Simulation summary

crystal  space group  case  functional  cell volume per atom [Å³ per atom]  observed
CsRbAgSbCl6  F-43m  -  TPSS  31.3  -
CdZnHf2O6  R3  -  PBEsol  12.1  -
Zn<sub>2</sub>SSe  P-4m2  -  PBEsol  20.7  -
LiNbO3-type ZnGeO3  R3c  -1% biaxial strain in the (10-10) plane  PBE  9.8  -
Ge<sub>3</sub>Si<sub>3</sub>N<sub>8</sub>  Pm  +0.8% biaxial strain in the (001) plane  r2SCAN  11.5  -
Sr2TaPbO6  P4/mmm  at 5 GPa  r2SCAN  14.6  -
InGa3Se3S  P3m1  -1.6% biaxial strain in the (0001) plane  PBE+D3(BJ)  24.3  -
silicon diselenide  P3<sub>1</sub>21  +0.5% biaxial strain in the (0001) plane  RPBE  28.6  unstrained SiSe2 (Ibam): volume = 28.25 Å³/atom (diffraction)